DFT results

Q: What does PET-OMat-S (machine-learned potential) give for BaAlIn2Ge [Imm2]?
A: The volume is 27.8 Å³/atom.

Q: What does HSE06 give for PbSe2 (lead diselenide) [I4/mcm]?
A: The volume is 27.1 Å³/atom.

Q: What does r²SCAN give for CaZn3Al [I4mm] (at a pressure of 2 GPa)?
A: The volume is 18.5 Å³/atom.

Task: estimate the r²SCAN+rVV10 result for BaSrCu3O5 [Amm2] (-1% biaxial strain in the (001) plane).
Answer: volume 13.7 Å³/atom

Task: estimate the SevenNet-l3i5 (machine-learned potential) result for ScPdCuGe2 [I-4m2].
Answer: volume 16.7 Å³/atom

Task: estimate the HSE06+D3 result for Bi2STeCl2 [P3m1].
Answer: volume 31.2 Å³/atom

Q: What does MACE-MPA-0 (machine-learned potential) give for CsLiCdO2 [P3m1]?
A: The volume is 17.5 Å³/atom.

Task: estimate the OFR2 result for MoIr3 [P63/mmc] (+1.2% (11-20) biaxial strain).
Answer: volume 14.5 Å³/atom
Measurements on unstrained MoIr3 (P63/mmc) find a volume of 14.29 Å³/atom (diffraction).

Q: What does r²SCAN+rVV10 give for Sr2MnO2Cl2 [I4/mmm] (-0.8% uniaxial strain along [001])?
A: The volume is 18.2 Å³/atom.

Task: estimate the HSE06 result for BaAl2O4 (barium aluminum oxide) [P6322] (ε_[1-100] = -1.5%, uniaxial).
Answer: volume 14.8 Å³/atom
Measurements on unstrained BaAl2O4 (P6322) find a volume of 14.88 Å³/atom (diffraction).

Task: estimate the PET-MAD-S 1.6 (machine-learned potential) result for KLi2VO4 [I-42m].
Answer: volume 12.4 Å³/atom

Q: What does rVV10 give for NbSO [Pm]?
A: The volume is 17.1 Å³/atom.